Computed values

1. γ-Y2Si2O7: PBEsol volume per atom 12.8 A^3/atom [experimental value: Y2Si2O7 (C2/m): volume = 12.92 Å³/atom (280 K, diffraction)]
2. SnSiO4 in Cmmm, (010) surface, 6.5 Å film: PBE average nearest-neighbor distance 1.866 Å, film thickness measured between the outermost atomic centers 5.857 Å, shortest interatomic distance d_min 1.751 Å
3. Cu in Fm-3m, (110) surface, 5.0 Å film: LDA (remark: doubtful: it includes the strain energy of another functional's geometry) E_surf 2.06 J/m2 [experimental value: Cu (Fm-3m): mean surface energy = 1.67 J/m² (solid-vapour, used for boundary data at 1065 C)]
4. Ga1 Na1 Se2(101) surface in I4/mcm, 9.9 Å thick: PBE valence band maximum below the vacuum level 5.38 eV
5. Al4 As1 P1 Sb2 in R3m, V_As⁰ defect, simulation box of 32 atoms: PBE computed ε(lowest unoccupied) − ε(highest occupied) 0.000 eV
6. In1 P1 Pd5 in P4/mmm, S_P defect, 1/4 substitution: r2SCAN a-axis lattice constant 3.966 Å, unit-cell edge length c 6.955 Å, ⟨d⟩ from the doped site to its 8 NNs 2.453 Å, lattice volume change on a per-atom basis 0.431 %
7. BaAl4 in I4/mmm: PBEsol density of electronic states g(E) within roughly 0.4 eV on either side of the Fermi level 0.288 states/eV per atom
8. As1 Fe1 Sb1(100) surface in Pmn21, 6.0 Å thick: PBEsol (remark: doubtful) average nearest-neighbor distance 2.312 Å, film thickness measured between the outermost atomic centers 4.514 Å, shortest interatomic distance d_min 2.223 Å
9. Se1 Zn1, (110) slab, ~8 Å thick, outermost Se replaced by Te: PBEsol+D3(BJ) electron affinity 3.37 eV
10. Ge1 O4 Si1(001) surface in P21, 14.3 Å thick: HSE06@PBE electron affinity 4.85 eV
11. WTaSi4 in Cmmm, (100) surface, 9.2 Å film: PBEsol computed VBM–CBM gap 0.00 eV
12. As3 P1 Ta4 in C2, V_Ta⁰ defect (site 2 of 3), simulation box of 32 atoms: rSCAN (remark: doubtful) computed ε(lowest unoccupied) − ε(highest occupied) 0.000 eV
13. Cd5S3Se2 in I-4m2: r2SCAN a-axis lattice constant 4.237 Å, unit-cell edge length c 29.85 Å
14. 1T-TaS2 in P-3m1, sheet, 1 layer: r2SCAN+rVV10 vacuum work function 5.11 eV [experimental value: TaS2 (P-3m1): work function = 5.2 eV]
15. Cu15Al4 in P4/mmm, Zn substituting for Al (site 2 of 2), 25% Zn: r2SCAN a-axis lattice constant 3.614 Å, unit-cell edge length c 17.85 Å, ⟨d⟩ from the doped site to its 12 NNs 2.570 Å, lattice volume change on a per-atom basis -0.279 %
16. Cu2Ni3Sn2 in C2/m, (001) surface, 4.8 Å film: PBE E_surf 1.11 J/m2
17. Ge5Si in Imm2, (100) surface, 4.0 Å film, hydrogen-capped: r2SCAN electron affinity 2.97 eV
18. Al1 In2 N4 Sc1, (010) slab, slab thickness of about 8 Å, surface indexed in the ordered cell: PBE+rVV10L electron affinity 3.73 eV
19. B20 PtAl in P213: PET-MAD-S 1.6 (machine-learned potential) volume per atom 14.5 A^3/atom
20. Ge1 O4 Sn1(001) surface in P21/c, 10.3 Å thick: PBE+D3 computed VBM–CBM gap 1.07 eV
21. Ba4 Sr1, (100) slab, slab thickness ca. 11 Å, Miller indices {210} in the underlying cubic lattice, Cs substitution at the outermost Ba positions: MS2 vacuum work function 2.05 eV
22. Li2CuGe in F-43m, (110) surface, 4.2 Å film: PBE density of electronic states g(E) within roughly 0.2 eV on either side of the Fermi level 0.295 states/eV per atom
23. Si4 Ti1 V1(010) surface in Amm2, 5.2 Å thick: rVV10 (remark: doubtful: it includes the strain energy of another functional's geometry) E_surf 1.94 J/m2
24. C1 Nb1(110) surface in F-43m, 8.5 Å thick: r2SCAN (remark: doubtful: it includes the strain energy of another functional's geometry) E_surf 2.11 J/m2 [experimental value: C1 Nb1 (Fm-3m): mean surface energy = 2.35 J/m²]
25. Pt1 S2 Se2 Sn1 in P2/m: PET-MAD-S 1.6+D3(BJ) (machine-learned potential) volume per atom 22.4 A^3/atom
26. Al1 Ga1 Te2, two-dimensional structure: SCAN electron affinity 3.57 eV
27. Mn1 O6 Sr2 Ti1 in P4/mmm: LDA+U (remark: not the ground state) max. atomic spin moment ms 2.790 Bohr magnetons
28. BiSbTe3, neutral Sb vacancy in a sheet, 20-atom cell: HSE06 (remark: doubtful: the cell, or its vacuum, may be too small for this result) vacuum work function 5.39 eV
29. O5 Ta2(010) surface in Pmmn, 13.1 Å thick: PBE electron affinity 4.43 eV [experimental value: O5 Ta2 (phase not stated): electron affinity = 3.3 eV]
30. CaSc2ZrO6 in P21/c, (010) surface, 5.1 Å film: PBEsol E_surf 0.83 J/m2
31. Li1 N1 O3 in R-3c: PBEsol+D3 computed widest gap in the density of states around EF 2.962 eV, computed ε(lowest unoccupied) − ε(highest occupied) 2.962 eV
32. Cl3 Cr1 in P3212, V_Cr⁰ defect (site 1 of 2), simulation box of 24 atoms: rev-vdW-DF2 (remark: doubtful) computed widest gap in the density of states around EF 0.712 eV [experimental value: undoped Cl3 Cr1 (phase not stated): band gap = 3.0 eV (bulk)]